1. tetragonal Sr2TeH2 in I4/mmm, no. 139: PET-MAD-S 1.6+D3(BJ) (machine-learned potential) modulus of rigidity (Hill average) 28.08 GPa, Young's modulus (Voigt–Reuss–Hill average) 67.75 GPa, elastic stiffness constant C11 102.4 GPa, elastic stiffness constant C12 8.43 GPa, elastic stiffness constant C13 18.86 GPa, elastic stiffness constant C33 57.10 GPa
2. tetragonal GeSiC2 in P-4m2, no. 115, at a pressure of 4 GPa: PBEsol calculated VBM–CBM gap 1.4 eV
3. cubic Li3TaSe4 in P-43m, no. 215: PET-OMat-S (machine-learned potential) lowest Γ-point phonon frequency excluding acoustic modes (imaginary reported as negative) 53.58 cm⁻¹, directionally averaged lattice thermal conductivity κL at 300 K 2.351 W/(m·K), direction-averaged lattice contribution to the thermal conductivity at 300 K with every element isotopically pure 2.386 W/(m·K)
4. tetragonal CaPtLi2 in P4/mmm, no. 123: PBEsol K0 41 GPa
5. cubic HgBe3Se4 in P-43m, no. 215: mBJ calculated direct band gap 2.380 eV
6. delafossite CuInO2 in R-3m: PET-OMAD-S (machine-learned potential) volume per atom 14 Å3/atom [observed: volume 13.60 Å³/atom (diffraction)]
7. orthorhombic LaAuIn2Si in Imm2, no. 44: HSE06 formation energy -0.5 eV atom⁻¹
8. orthorhombic potassium niobium oxide in Amm2, no. 38, applied [001]–[100] shear of +3.38%: vdW-DF3-opt2 calculated VBM–CBM gap 2.1 eV